First-principles data

Q: What does PBEsol+D3(BJ) give for a sheet of trigonal BeCl2 (space group No. 164) (3-layer slab)?
A: The ionization energy is 7.49 eV.

Q: What does rev-vdW-DF2 give for a sheet of BP (space group P63/mmc) (3 layers)?
A: The ionization energy is 5.33 eV.

Task: estimate the SCAN result for a (010)-oriented surface of monoclinic In3PAsSb (space group No. 8) (film 8.9 angstroms in thickness).
Answer: ionization energy 5.05 eV

Task: estimate the DFT-PBEsol result for a (11-20)-oriented surface of rhombohedral In2NP (space group No. 160) (film 5.7 angstroms in thickness).
Answer: ionization energy 5.03 eV

Q: What does DFT-PBEsol give for the (010) surface of monoclinic NaOH (space group P21/m) (5.1 Å film)?
A: The ionization energy is 4.23 eV.

Task: estimate the r2SCAN+D3(BJ) result for a sheet of monoclinic Sn4S3Se5 (space group No. 6) (2-layer slab) (remark: doubtful).
Answer: ionization energy 6.27 eV

Task: estimate the DFT-r2SCAN result for a (010)-oriented surface of monoclinic Hg3O2Cl2 (space group No. 14) (film 10.6 angstroms in thickness) (remark: doubtful: the cells may differ in a second way, such as a distortion that only some of them made, so their differences needn't come from the stated change).
Answer: ionization energy 7.22 eV

Task: estimate the r2SCAN+rVV10 result for a sheet of monoclinic ZrSnS4 (space group No. 10) (3-layer slab).
Answer: ionization energy 6.91 eV

Q: What does DFT-r2SCAN give for a (010)-oriented surface of triclinic GaAl4AsSb4 (space group No. 1) (film 8.7 angstroms in thickness)?
A: The ionization energy is 5.14 eV.

Task: estimate the PBE+D4 result for a sheet of β-GaS (space group No. 194) (3-layer slab).
Answer: ionization energy 5.80 eV
In the lab, GaS (P63/mmc) shows an ionisation energy of 6.5 eV (ultraviolet photoemission in ultrahigh vacuum).

Q: What does HSE06@PBE give for a (010)-oriented surface of monoclinic GaAl2P3 (space group No. 9) (film 17.5 angstroms in thickness)?
A: The ionization energy is 6.05 eV.

Task: estimate the DFT (LDA) result for a (0001)-oriented surface of beta-Ge3N4 (film 4.6 angstroms in thickness).
Answer: ionization energy 6.22 eV

Q: What does DFT (LDA) give for a sheet of Hf2S3Se?
A: The ionization energy is 6.24 eV.

Task: estimate the DFT-PBE result for the (110) surface of CsCl-type RbBr (space group Pm-3m) (11.5 Å film).
Answer: ionization energy 4.99 eV

Q: What does DFT-r2SCAN give for a (11-20)-oriented surface of wurtzite CdTe (space group No. 186) (film 11.5 angstroms in thickness)?
A: The ionization energy is 5.63 eV.
Experiment gives CdTe (F-43m) an ionisation energy of 5.78 eV.

Q: What does PBE+D4 give for a (100)-oriented surface of orthorhombic InAl2PAs2 (space group No. 44) (film 6.1 angstroms in thickness)?
A: The ionization energy is 5.38 eV.